Calculated properties

- SrLaCuS3 [Cmcm]: a fit to the RPA's screening (on r2SCAN's bands) reciprocal screening length 1.28 Å⁻¹
- TlBiF4 [P21/m]: HSE06 calculated direct band gap 4.93 eV
- SiO2 (silica) [Ibam], Al-on-Si substitution: the study of a defect in DD-RSH-CAM (with r2SCAN's lattice and size correction) donor level below the CBM (DD-RSH-CAM) 8.69 eV, DD-RSH-CAM acceptor transition level of the defect relative to the valence band maximum 3.66 eV, distance of the deepest charge transition level from the closer band edge, calculated with DD-RSH-CAM 3.66 eV
- CaSn3S4 [Pm]: r2SCAN+rVV10 K_0 44 GPa
- spinel Y2CdSe4 [Fd-3m]: r2SCAN formation energy per atom -1.79 eV atom⁻¹
- Ga2AlN3 [Cmc21]: an optimally tuned hybrid with spin-orbit coupling calculated band-gap energy 4.59 eV; vs experiment: Ga2AlN3 (alloy, P63mc): band gap = 4.09 eV (film, photoluminescence peak)
- Ni2SiAs [Pbca]: r2SCAN net spin moment 0.00 μB/atom
- Mg32WPt16Sn15 [Fmm2]: r2SCAN net spin moment 0.00 μB/atom